Crystal  Symmetry  Case  lab value  Method  Result
Cs₂Hg₃S₄  Ibam, #72  -  -  RPBE  ΔHf -0.5 eV per atom
C15 YFe₂  Fd3̄m, #227  -  -  RPBE  ΔHf -0.1 eV per atom
A15 vanadium-gallium  -  -  -  vdW-DF3-opt2  ΔHf -0.2 eV per atom
IrSn₂  Fm3̄m, #225  -  a = 6.34 Å (cF12)  RPBE  cell parameter a 6.478 angstrom
rhodochrosite (manganous carbonate)  -  -  C11 224 GPa (Brillouin scattering), C12 93 GPa (Brillouin scattering), C13 76 GPa (Brillouin scattering)  PBE+U  G_iso 41.1 GPa; polycrystalline elastic modulus E 108 GPa; ν_iso 0.310; second-order elastic constant C11 187 GPa; second-order elastic constant C12 80.0 GPa; second-order elastic constant C13 61.8 GPa
SrSeO4  P21/c  -  b = 7.34 Å (single crystal, single-crystal X-ray diffraction, on the paper's own axes)  r2SCAN0  cell parameter a 6.846 angstrom; cell parameter along the b axis 7.312 angstrom; c-axis lattice parameter 8.616 angstrom; beta 127.01 °
Pb3Bi(PO4)3  Cc  -  -  GGA-PBEsol  cell volume per atom 15 Å3/atom
osmium diantimonide (OsSb₂)  Pnnm, #58  at the r2SCAN geometry  -  G₀W₀@HSE06  calculated Eg (direct) 1.25 eV